TiMoNiAl [F-43m] by LDA => volume 13.4 Å³/atom
PtNiRu2 [P4/mmm] by vdW-DF-cx => volume 13.3 Å³/atom
Ag2HgSiSe3Te [Cm] by N12 => volume 26.9 Å³/atom
Zr6AgIn [Pm-3] by PET-MAD-S 1.6 (machine-learned potential) => volume 21.9 Å³/atom
TiSnS2Se2 [Pm], at 4 GPa by HSE06+D3(BJ) => volume 19.9 Å³/atom
Nb3Si5As [C2] by r²SCAN => volume 14.8 Å³/atom
HfSnSe4 [P2/m] by rVV10 => volume 26.7 Å³/atom
Sc2Co [I4/mcm] by r²SCAN => volume 18.5 Å³/atom; vs experiment: volume 19.04 Å³/atom (diffraction)